DFT results

formula & symmetry & system & method & remark & computed bandgap energy [eV] & measured \\
\hline
monoclinic Ti$_3$NbO$_8$ & C2/m & +1.5% biaxial strain in the (001) plane & DFT (PBE) & - & 0.00 & - \\
BGa$_{4}$N$_{6}$Y & P3m1 & - & HSE06@PBE & - & 2.81 & - \\
cubic Sn$_3$As$_4$ & Fd$\bar{3}$m & - & LAK & - & 0.00 & - \\
hexagonal Al$_2$MgSiO$_6$ & P$\bar{6}$m2 & at 3 GPa & HSE03 & - & 2.77 & - \\
orthorhombic Sc$_2$YN$_3$ & Immm & at 8 GPa & DFT-LDA & - & 0.00 & - \\
tetragonal Ge$_2$SeS & P4/mmm & - & DFT (PBE) & - & 0.00 & Ge2SeS (alloy, Pnma): band gap 1.38 eV (polarised absorption and photoreflectance) \\
trigonal Co$_8$Nb$_3$Ta & P3m1 & no spin & DFT (r2SCAN) & - & 0.00 & - \\
orthorhombic VGeSi & Fdd2 & -0.75% uniaxial strain along [100] & LDA (VWN) & - & 0.00 & - \\
orthorhombic ZnNa$_2$S$_2$ & Ibam & - & HSE06@PBE & - & 3.39 & - \\
trigonal ZnMgO$_2$ & P3m1 & +2% uniaxial strain along [0001], other dimensions held & DFT (PBE) & - & 1.63 & Mg0.5Zn0.5O (alloy): band gap 4.5 eV (film) \\
hexagonal In$_3$Co$_4$Au & P$\bar{6}$m2 & at 2.5 GPa & DFT (PBEsol) & - & 0.00 & - \\
orthorhombic InAlSc$_3$YAs$_6$ & Pmm2 & - & DFT (PBE) & - & 0.00 & - \\
BaPbSn2O6 & Pmm2 & - & PBE0@PBE & - & 3.32 & - \\
monoclinic MoVTaSi$_6$ & P2 & - & AM05 & - & 0.00 & - \\
rhombohedral Ga$_2$InYO$_6$ & R3 & +2% biaxial strain in the (10-10) plane & HSE06@PBE & - & 3.46 & - \\
rhombohedral AlGa$_3$As$_4$ & R3m & -1% uniaxial strain along [1-100] & DFT (PBEsol) & - & 0.62 & Ga0.75Al0.25As (alloy, F-43m): band gap 1.81 eV (film, 300 K, direct, reflectivity) \\
CoAuGeSi & Pmn21 & -3.6% biaxial strain in the (010) plane & rev-vdW-DF2 & - & 0.00 & - \\
GeSi5N8 & I-4 & +4.5% biaxial strain in the (100) plane & HSE06@PBE & - & 4.69 & - \\
orthorhombic ReMo$_3$S$_8$ & Imm2 & -1.5% uniaxial strain along [100] & GFN1-xTB (tight binding) & doubtful: it relaxed to a cell whose proportions differ from the given one's by over 8% & 0.00 & - \\
orthorhombic Cd$_2$SSe & I2$_1$2$_1$2$_1$ & - & HSE06@PBE & - & 1.58 & - \\
tetragonal AlInN$_2$ & P4/mmm & - & DFT (PBEsol) & - & 1.25 & Al0.5In0.5N (alloy, wurtzite, P63mc): optical gap 2.56 eV (film, sputtered on sapphire, degenerate n-type 10^20-10^21 cm-3, Burstein-Moss shifted) \\
cubic antiperovskite Li$_3$OCl & - & +2.25% biaxial strain in the (111) plane, other dimensions held & GW (G0W0@PBE) & - & 6.95 & - \\
rhombohedral AlAuZnO$_4$ & R3m & - & WC & - & 0.00 & - \\
B1 BaTe & - & - & DFT (PBE) & - & 1.60 & - \\
orthorhombic Al$_3$YSc$_2$O$_9$ & Cmmm & at 4 GPa & DFT-LDA & - & 1.57 & - \\
Zn8S5Se3 & P3m1 & - & DFT (r2SCAN) & - & 2.04 & - \\
NbAsO5 & P4/nmm & +2% uniaxial strain along [110] & RPBE & - & 2.96 & - \\
HgGeBr$_5$Cl & - & nanosheet & PBE+D3 & - & 1.55 & - \\
monoclinic GeSiN$_2$O & P2$_1$ & - & revTPSS & - & 3.86 & - \\
Ta$_2$PdS$_4$Se$_2$ & - & nanosheet & DFT (PBE) & - & 0.00 & - \\
rhombohedral B$_5$P$_3$As$_2$ & R3m & -3% uniaxial strain along [0001] & MS2 & - & 1.32 & - \\
orthorhombic Fe$_2$CsSe$_3$ & Cmcm & - & DFT (r2SCAN) & not the ground state & 0.00 & - \\